{"formula": "PbICl", "sg": "Pnma", "xc": "DD-RSH-CAM with spin-orbit coupling", "calculated band gap [eV]": 3.19}
{"formula": "Cu2CsI3", "sg": "Cmcm", "xc": "r2SCAN, of the electrons alone, at long wavelengths", "birefringence": 0.078, "refractive index": 2.049}
{"formula": "Ge3B2O6", "sg": "R-3c", "xc": "r2SCAN+rVV10", "net magnetic moment [μB/atom]": 0.00}
{"formula": "Na2TeO4 (sodium tellurate)", "sg": "P2/c", "xc": "r²SCAN", "volume [Å³/atom]": 14.9, "experimental value": "Na2TeO4 (Pbcn): volume = 13.22 Å³/atom (diffraction)"}
{"formula": "Tl2LaCa", "sg": "Fm-3m", "xc": "linear response in PBEsol", "electron-phonon coupling λ": 0.71}
{"formula": "CuHgSeBr", "sg": "Pmma", "xc": "r2SCAN+D4, averaged at 300 K", "mean hole mass [mₑ]": 2.13}
{"formula": "breithauptite (NiSb)", "sg": "P63/mmc", "xc": "r²SCAN", "plasma energy in r2SCAN [eV]": 6.44, "resistivity at 300 K of a square wire 8 nm wide in r2SCAN [μΩ cm]": 21.8, "phonon-limited resistivity at 77 K by Ziman's formula in r2SCAN [μΩ cm]": 1.41, "rise of the phonon-limited resistivity with temperature at 300 K in r2SCAN [% per K]": 0.36, "Drude lifetime of the electrons at 300 K in r2SCAN [fs]": 14.2, "ratio of the highest to the lowest resistivity by direction": 1.30}
{"formula": "MoSe2S2", "sg": "R-3", "xc": "r²SCAN", "density [g/cm³]": 4.01, "energy above competing phases [meV/atom]": 513, "cohesive energy [eV/atom]": 3.39, "states at Fermi level [per eV per atom]": 0.31}
{"formula": "monoclinic niobium ditelluride", "xc": "r2SCAN+rVV10", "spin polarisation of the current, negative for the minority spin [%]": 0.0, "root-mean-square Fermi velocity [10⁵ m/s]": 3.54, "lowest plasma frequency of any direction [eV]": 1.20, "resistivity times mean free path [10⁻¹⁶ Ω m²]": 42.9, "resistivity times mean free path, along the best axis [10⁻¹⁶ Ω m²]": 21.9, "resistivity times mean free path, along the worst axis [10⁻¹⁶ Ω m²]": 104.2}
{"formula": "YbAuTl", "sg": "P-62m", "xc": "r²SCAN", "calculated band gap [eV]": 0.00}
{"formula": "ZrSCl", "sg": "Pmmn", "xc": "r2SCAN+rVV10", "net magnetic moment [μB/atom]": 0.00}
{"formula": "V2Tl2K2O7", "sg": "P-3m1", "xc": "r²SCAN", "density-of-states mass of the electrons [mₑ]": 4.86, "electron mass in the lightest direction [mₑ]": 1.09, "electrons' distance to the next band at their edge [eV]": 0.00, "density-of-states mass of the holes [mₑ]": 0.60, "hole mass in the lightest direction [mₑ]": 0.46, "hole mass in the heaviest direction [mₑ]": 1.18}